DFT results

rhombohedral Ca2AlTaO6 (space group R-3, no. 148)
functional: DFT-HSE06
theoretical band gap: 5.7 eV

tetragonal LiGaSe2 (lithium gallium selenide) (space group I-42d, no. 122)
functional: r²SCAN+D3(BJ)-ATM
volume: 23 Å³/atom
observed: LiGaSe2 (Pna21): volume 22.98 Å³/atom (diffraction)

half-Heusler TiIrSb, +2.4% uniaxial deformation along [110], cell otherwise fixed
functional: PET-OMAD-S+D3(BJ) (machine-learned potential)
energy relative to the unstrained cell: 6.505 meV/atom
uniaxial stress, positive in tension: 4.945 GPa

cubic HfTi3CN3 (space group Pm-3m, no. 221)
functional: HSE03
Poisson's ratio (Hill average): 0.224
longitudinal speed of sound in a polycrystal: 8.489 km/s
transverse speed of sound in a polycrystal: 5.064 km/s
elastic Debye temperature: 771.4 K

monoclinic Cd2GeO4 (cadmium orthogermanate) (space group C2/m, no. 12)
functional: DFT-r2SCAN
volume: 12 Å³/atom
observed: Cd2GeO4 (Pnma): volume 13.54 Å³/atom (diffraction)

rhombohedral SrNiSi2 (space group R3m, no. 160)
functional: DFT-r2SCAN
resistivity from phonons at 300 K (in the basal plane): 18.02 μΩ cm
resistivity from phonons at 300 K (along c): 60.69 μΩ cm
electron-phonon coupling constant λ: 0.246
electrons' mean free path at 300 K: 11.58 nm

Cs2SnClBr5 (space group I4mm)
functional: DFT (LDA)
energy of formation: -1.6 eV/atom

tetragonal ordered In0.2Ga0.4Al0.4As (space group I-4m2, no. 119)
functional: DFT-PBEsol
energy of formation: -0.3 eV/atom

RuTi2 (space group I4/mmm)
functional: DFT-PBEsol
density of states within about 0.2 eV of the Fermi level: 0.991 states/eV per atom
mean Fermi velocity: 3.013 10⁵ m/s
shear modulus (Hill average): 89.42 GPa
Young's modulus (Hill average): 229.9 GPa
elastic constant C11: 346.6 GPa
elastic constant C12: 93.10 GPa

monoclinic Na2Cu2HfTe4 (space group C2/m, no. 12)
functional: DFT (LDA)
theoretical band gap: 0.0 eV

orthorhombic ordered In0.25Ga0.75Sb0.25As0.75 (space group Amm2, no. 38), pressurized to 2 GPa
functional: SevenNet-l3i5 (machine-learned potential)
lowest optical phonon at the zone centre (negative if imaginary): 50.58 cm⁻¹

altaite (lead telluride), uniaxial strain ε = +3.6% along [111]
functional: DFT-PBEsol
energy relative to the unstrained cell: 5.468 meV/atom
uniaxial stress, positive in tension: 1.499 GPa